First-principles data

Compound & Space group & System & measured & Method & Remark & Result \\
\hline
CoNi$_{3}$Si$_{8}$ & Cmmm & ε$_{biax}$ = +0.75% in the (010) plane & - & r²SCAN & - & mean density of states in a window of roughly ±0.4 eV centred on E$_{F}$ 0.169 states/eV per atom; strain energy per atom 0.976 meV per atom; mean in-plane normal stress in the tension-positive convention 1.580 GPa \\
BCaNO$_{5}$ & P3$_{1}$21 & - & - & HSE & - & theoretical minimum direct band gap 5.252 eV \\
Bi$_{2}$GaGe & Fm-3m & - & - & LDA (VWN) & doubtful & mean density of states in a window of roughly ±0.2 eV centred on E$_{F}$ 0.636 states/eV per atom; Fermi velocity averaged over the Fermi surface 9.447 10⁵ m/s \\
Ga$_{2}$In$_{3}$N$_{5}$ & C2/m & - & - & GGA-PBEsol & - & electron band mass 0.22 m_e \\
CdPSSc & R3m & - & - & B3LYP & - & theoretical minimum direct band gap 3.463 eV \\
CuH$_{6}$IrLi$_{2}$ & P-3m1 & - & - & GGA-PBEsol & - & average volume per atom 9 Å^3/atom \\
F$_{5}$In$_{2}$Pd & P4/mmm & ε$_{biax}$ = +2% in the (001) plane & - & LAK & - & mean density of states in a window of roughly ±0.2 eV centred on E$_{F}$ 0.066 states/eV per atom \\
Al$_{4}$V$_{2}$Y & I4/mmm & - & - & MACE-MPA-0 (machine-learned potential) & - & average volume per atom 17 Å^3/atom \\
BeZn4Se3Te2 & Imm2 & - & - & r²SCAN & - & length of lattice vector a 4.065 Å; cell length b 4.077 Å; c-axis lattice parameter 28.77 Å; mass density 5.311 g/cc; mean nearest-neighbour distance 2.467 Å \\
Mg2PAs3 & Cmc21 & - & - & GAM & doubtful & mean high-frequency relative permittivity 11.30; mean long-wavelength refractive index 3.361 \\
Co3PtNi2 & P2/m & - & - & EAM (force field) & - & Hill-averaged shear modulus G$_{H}$ 62.97 GPa; VRH Young's modulus 169.7 GPa; isotropic Poisson ratio (VRH) 0.348; longitudinal wave velocity of the polycrystalline aggregate 4.786 km s⁻¹; aggregate shear-wave velocity V$_{S}$ 2.312 km s⁻¹; Debye temperature from elastic wave velocities 342.8 K \\
Al$_{2}$As$_{2}$Ca & P6$_{3}$/mmc & at the lattice parameters of CaTl$_{2}$As$_{2}$ & - & HSE03 & - & theoretical band-gap energy 0.2 eV \\
AlKSSe & P-1 & P-1 configuration, 71% heteroatomic pairs & - & HSE & - & theoretical band-gap energy 4.1 eV \\
NaZnI3 & C2/m & - & - & r2SCAN+rVV10 & - & theoretical band-gap energy 2.9 eV \\
Al$_{3}$GaLa$_{2}$Pd$_{4}$ & P-4m2 & - & - & LDA+SOC & - & average volume per atom 19 Å^3/atom \\
TlZn₂I₅ & C2 & in the unit cell of CsZn₂I₅ & - & AM05 & doubtful & reciprocal of the direction-averaged inverse hole effective mass 3.691 m_e \\
ZrVMoN3 & I4mm & on the lattice of ZrTiMoN3 & - & SCAN & doubtful & theoretical band-gap energy 0.0 eV \\
Al$_{4}$As$_{4}$B$_{3}$P$_{3}$ & R3m & - & - & GGA-PBEsol & - & average volume per atom 18 Å^3/atom \\
CuHfIn & P-62m & - & - & BLYP & - & theoretical band-gap energy 0.0 eV \\
Ba$_{6}$MoO$_{18}$W$_{3}$ & R3 & - & - & GGA-PBEsol & - & heat of formation -2.7 eV/atom \\
C$_{6}$H$_{3}$I$_{3}$ & P2$_{1}$2$_{1}$2$_{1}$ & at a pressure of 4.5 GPa & - & rVV10 & without LO-TO splitting & highest Γ-point phonon frequency 3121 cm⁻¹ \\
36H-CSi & - & ε$_{biax}$ = -0.5% in the (0001) plane & unstrained CSi (P3m1): volume 10.33 Å³/atom (diffraction) & GGA-PBEsol & - & average volume per atom 10 Å^3/atom \\
ZrCo6Si6 & P6/mmm & - & - & GGA-PBEsol & - & average volume per atom 12 Å^3/atom \\
CoIrMo & P2$_{1}$/m & - & - & r²SCAN & - & mass density 14.51 g/cc; mean nearest-neighbour distance 2.560 Å; length of lattice vector a 4.614 Å; cell length b 4.230 Å; c-axis lattice parameter 4.667 Å; lattice angle β of the conventional cell 119.3 degrees \\